With PET-MAD-S 1.6 (machine-learned potential), we obtain for InBSb2 (space group P-4m2) a wavenumber of the lowest-lying optical phonon at the Brillouin zone centre (negative if imaginary) of 72.51 cm⁻¹.
Calculations on AlGaSc3N5 (space group #107) with DFT (PBEsol) yield an enthalpy of formation of -1.44 eV per atom.
With hybrid DFT (HSE06), we obtain for CuNb3N (space group #221) (remark: doubtful: it includes the strain energy of another functional's geometry) an enthalpy of formation of -0.40 eV per atom.
With hybrid DFT (HSE06), we obtain for CuNiAl (space group #99) a theoretical band gap of 0.00 eV.
Calculations on AlTi2C (space group #166) with DFT (r2SCAN) yield a lattice parameter along the a axis of 3.056 Å, a length of lattice vector c of 20.66 Å, a D_calc of 4.017 g/cm³, an average nearest-neighbor distance ⟨d_NN⟩ of 2.302 Å, a shortest C–neighbor distance in the first coordination shell of 2.103 Å and a longest C bond length in the first coordination shell of 2.103 Å. As measured, AlTi2C (P63/mmc) has a density of 4.11 g/cm³ (theoretical density from lattice parameters).
With PET-OMat-S (machine-learned potential), we obtain for GaTaAs (space group #129) an enthalpy of formation of -0.31 eV per atom.
With SCAN, we obtain for VPt (space group P4/mmm) (+4.5% biaxial strain in the (100) plane) an average DOS within approximately ±0.2 eV of the Fermi level of 0.651 states/eV per atom, a Fermi-surface average of v_F of 4.789 10⁵ m/s, an E(ε) − E(0) of 101.2 meV/atom and an average in-plane stress (tensile positive) of 25.05 GPa.
Calculations on PtRh2Nb (space group #123) with DFT (PBEsol) yield a second-order elastic constant C13 of 208.5 GPa, a second-order elastic constant C33 of 438.8 GPa, a second-order elastic constant C44 of 184.8 GPa, an orientationally averaged unscreened plasma frequency of 4.857 eV, a basal-plane Drude plasma energy ħω_p of 4.966 eV and a Drude plasma energy ħω_p along the c axis of 4.632 eV.
With DFT (r2SCAN), we obtain for SnGa2Al2As2Se (space group #5) (remark: doubtful) a hole effective mass (harmonic mean over directions) of 0.249 m_0.
With GLLB-SC, we obtain for chalcopyrite AgGaS2 (space group I-42d) (-4.5% biaxial strain in the (001) plane) a theoretical band gap of 2.33 eV. When unstrained AgGaS2 (I-42d) is measured, the band gap is 2.7 eV (77 K, photoluminescence excitation).
With hybrid DFT (HSE06), we obtain for silicon(IV) oxide (space group #20) (uniaxial strain ε = +3% along [001]) a theoretical smallest direct gap of 7.456 eV. In the lab, unstrained SiO2 (P42/mnm) shows an optical gap of 8.75 eV (single crystal, 290 K, optical absorption threshold).
Calculations on Ga2BiLaO6 (space group #44) with DFT (r2SCAN) yield an electron effective mass of 0.51 m_0.